How well do first-principles methods describe NiAu2(CN)8·8H2O (P-1)?

### Volume
| source | value | notes |
|---|---|---|
| r2SCAN+rVV10 | 11.66 Å³/atom | calculated |
| experiment | 12.43 Å³/atom | 293 K, diffraction |